Measurements on C12H4F6 (C2/c) find a volume of 10.71 Å³/atom (110 K, diffraction). r²SCAN+rVV10 gives C$_{12}$H$_4$F$_6$ [C2/c] a volume of 10.2 Å³/atom.